{"formula": "ZrGeO4", "sg": "I41/a", "case": "+6.75% shear strain between [100] and [001]", "xc": "mBJ", "remark": "doubtful", "electron band mass [m₀]": 1.51}
{"formula": "C5H5BrClN", "sg": "Pca2_1", "xc": "HISS", "electron band mass [m₀]": 3.02}
{"formula": "Ga2BN3", "sg": "Imm2", "case": "at 10 GPa", "xc": "WC", "remark": "doubtful", "electron band mass [m₀]": 0.39}
{"formula": "MgCdZn2O4", "sg": "R3m", "case": "+1% biaxial strain in the (11-20) plane", "xc": "GGA-PBEsol", "electron band mass [m₀]": 0.12}
{"formula": "GeH3F", "sg": "P21/c", "xc": "rev-vdW-DF2", "electron band mass [m₀]": 0.59}
{"formula": "CsRbPtH4", "sg": "I-4m2", "xc": "mBJ", "electron band mass [m₀]": 0.93}
{"formula": "C16H14IN3O2", "sg": "P1", "xc": "rVV10", "remark": "doubtful: the cell isn't fully relaxed", "electron band mass [m₀]": 6.50}
{"formula": "C18H12N4", "sg": "P-1", "case": "at 1.5 GPa", "xc": "HISS", "electron band mass [m₀]": 1.06}
{"formula": "Mg2BeCd3Te6", "sg": "P3m1", "xc": "GLLB-SC", "electron band mass [m₀]": 0.15}
{"formula": "Ag2SiSe2S", "sg": "Cmc2_1", "xc": "GGA-PBEsol", "electron band mass [m₀]": 0.14}
{"formula": "C26H10F2N4S2", "sg": "P-1", "case": "under 3 GPa pressure", "xc": "LAK", "electron band mass [m₀]": 0.93}
{"formula": "SrZrN2", "sg": "I-42d", "case": "at 1.5 GPa", "xc": "LAK", "electron band mass [m₀]": 0.61}
{"formula": "C6H13ClN2", "sg": "Cmc2_1", "case": "under 1 GPa pressure", "xc": "r2SCAN+D4", "electron band mass [m₀]": 1.17}
{"formula": "ZrSn2SSe5", "sg": "P3m1", "xc": "r2SCAN+rVV10", "electron band mass [m₀]": 0.44}
{"formula": "C5FeO5", "sg": "C2/c", "case": "at 1 GPa", "xc": "LAK", "electron band mass [m₀]": 3.31}
{"formula": "SrTiO3", "sg": "Imma", "xc": "GGA-PBEsol", "electron band mass [m₀]": 0.58, "experiment": "SrTiO3 (Pm-3m): electron mass = 1.8 mₑ (roughly, a density-of-states mass, at light doping, below 9 K, from the electronic specific heat, on Nb-doped single crystals)"}